First-principles data

Within DFT-PBEsol, CaMgHf₂O₆ (space group #44) is found to have a min. optical phonon freq. at Γ (imag. as negative) of 87.04 cm^-1, an orientationally averaged electronic relative permittivity εr,∞ of 4.426 and a long-wavelength index of refraction (isotropic average) of 2.104.
Na2AcLuSe4 (space group P2/m) was studied in hybrid DFT (HSE06), where its average volume per atom equals 27.8 Å³ per atom.
Within hybrid DFT (HSE06), Al₇P₂As₂Sb₃ (space group #160) is found to have a formation energy of -0.45 eV per atom.
Within optB88-vdW, BaMg₅P₄ (space group #164) is found to have a me* of 0.46 m0.
Within hybrid DFT (HSE06), LaTaNbPt₂ (space group #119) is found to have a computed electronic band gap of 0.00 eV.
Within PET-MAD-S 1.6+D3(BJ) (machine-learned potential), Sn3S4Se2 (space group C2/m) (-4.5% uniaxial strain along [010]) is found to have an average volume per atom of 23.6 Å³ per atom.
Mg₂Pb₃S₅ (space group #166) was studied in PET-OMat-S (machine-learned potential), where its min. optical phonon freq. at Γ (imag. as negative) equals 36.06 cm^-1.
Within optB88-vdW, SrV₂O₆ (space group #12) (P = 6 GPa) is found to have an average volume per atom of 12.4 Å³ per atom. In the lab, SrV2O6 (Pnma) at ambient pressure shows a volume of 12.49 Å³/atom (diffraction).
Within DFT (r2SCAN), SrGaP (space group #129) is found to have a theoretical density of 3.828 g cm⁻³, a mean distance to the closest neighbouring atom of 2.517 Å, a unit-cell parameter a of 4.325 Å, a lattice constant c of 8.733 Å and an average distance from the Sr site to its 5 nearest neighbors of 3.067 Å.
Within hybrid DFT (HSE06), ordered SnPbS₁.₅Se₀.₅ (space group #8) (remark: doubtful: the cell and its end members may not have kept one structure) is found to have a mixing enthalpy with respect to C2/m Pb₄S₃Se and C2/m Sn₄S₃Se of -0.072 meV atom⁻¹.
Within MACE-MPA-0 (machine-learned potential), K₂HfRuO₆ (space group #225) is found to have a min. optical phonon freq. at Γ (imag. as negative) of 143.8 cm^-1.
Within DFT-PBEsol, Ag₄C₂SO₅ (space group #6) is found to have a me* of 1.00 m0.